DFT results

Task: estimate the MS1 result for Bi1 O4 Ta1 (I4_1/amd, #141).
Answer: volume 15.9 Å³ per atom
Experiment gives Bi1 O4 Ta1 (Pnna) a volume of 13.72 Å³/atom (diffraction).

Q: What does r2SCAN give for tetragonal KNbO3 (ε = +2% along [001], all other strain components zero)?
A: The lowest optical phonon at the zone centre (negative if imaginary) is -101.0 cm⁻¹, the mean electronic relative permittivity is 4.910, the long-wavelength refractive index (mean over directions) is 2.216 and the birefringence (extraordinary less ordinary index) is -0.261.
Experimentally, unstrained KNbO3 (Amm2) has an electronic permittivity of 4.5 (single crystal, at 1060 nm, square of refractive index at 1.06 um), a refractive index of 2.2 (single crystal, at 633 nm) and a size of the birefringence of 0.1478 (single crystal).

Task: estimate the r2SCAN result for Al4 As7 N1 Sb4 (R3m, #160).
Answer: formation energy -0.07 eV per atom

Task: estimate the HSE12s result for Hf2SiAsTe2 (P-4m2).
Answer: calculated band gap 0.00 eV

Task: estimate the HSE06 result for Mg3 O8 V2 (Cmce, #64) (+1% (001) biaxial strain, out-of-plane dimension fixed).
Answer: calculated band gap 5.06 eV
In the lab, unstrained Mg3 O8 V2 (Cmce) shows an optical gap of 3.85 eV (fundamental absorption boundary, optical absorption).

Task: estimate the HSE06 result for YZr2Al (P4/mmm) (remark: doubtful).
Answer: mean Fermi velocity 2.821 10⁵ m/s

Q: What does r2SCAN give for Al3 Au4 (I4/mmm, #139)?
A: The density of states within about 0.2 eV of the Fermi level is 0.146 states/eV per atom.

Q: What does r2SCAN give for VS2 (P42/mnm)?
A: The lattice constant a is 5.701 Å, the lattice constant c is 3.202 Å, the density is 3.672 g/cm³, the mean distance to the nearest neighbour is 2.291 Å and the mean distance from V to its 6 nearest neighbours is 2.325 Å.